Calculated properties

[rSCAN] GaAl2N3 [P3m1], -1% biaxial strain in the (0001) plane: elastic strain energy = 3.510 meV atom⁻¹, mean biaxial stress (tension positive) = -5.187 GPa
[PBEsol] HfZr2C3 [P-3m1]: mean density of states in a window of roughly ±0.2 eV centred on EF = 0.147 states/eV per atom, ħω_p (directional average) = 3.271 eV, Drude plasma frequency for light polarized in the basal plane = 3.244 eV, Drude ħω_p (c-axis component) = 3.322 eV, direction-averaged ρλ = 30.65 10⁻¹⁶ Ω m², bulk resistivity × MFP, basal plane = 31.19 10⁻¹⁶ Ω m²
[PBEsol] zinc-blende GaSb [No. 216], under biaxial strain of +2% in the (001) plane, other dimensions fixed (remark: without LO-TO splitting): highest-frequency Γ mode without LO–TO splitting = 210 1/cm; vs expt.: GaSb (F-43m): highest zone-centre phonon 226 cm⁻¹ (by Raman scattering, on a bulk sample)
[r²SCAN] MoZrN [No. 156]: mean density of states in a window of roughly ±0.2 eV centred on EF = 0.318 states/eV per atom, mean carrier speed at the Fermi energy = 5.725 10⁵ m/s, polycrystalline shear modulus in the Voigt-Reuss-Hill approximation = 113.2 GPa, polycrystalline Young's modulus (Hill) = 290.1 GPa, second-order elastic constant C11 = 407.6 GPa, second-order elastic constant C12 = 102.0 GPa
[r²SCAN] Cu2AgGe [No. 225]: mean density of states in a window of roughly ±0.2 eV centred on EF = 0.227 states/eV per atom, mean carrier speed at the Fermi energy = 10.55 10⁵ m/s
[PBEsol] ordered Ta0.5Nb0.5N [No. 123]: formation energy per atom = -1.11 eV per atom
[PBEsol] rock-salt ScSe [No. 225]: crystal density = 5.240 g cm⁻³, average nearest-neighbor distance = 2.698 Å, unit-cell edge length a = 5.396 Å, average Sc-site bond length (6 nearest neighbors) = 2.698 Å; vs expt.: a = 5.398 Å (NaCl type, 298 K)
[r²SCAN] Al2AuCo [No. 225], in the unit cell of CoCuAl2: mean density of states in a window of roughly ±0.2 eV centred on EF = 0.545 states/eV per atom, mean carrier speed at the Fermi energy = 4.371 10⁵ m/s, spin polarisation of the electronic states near the Fermi level = -62.78 %, maximum local spin moment = 0.941 μB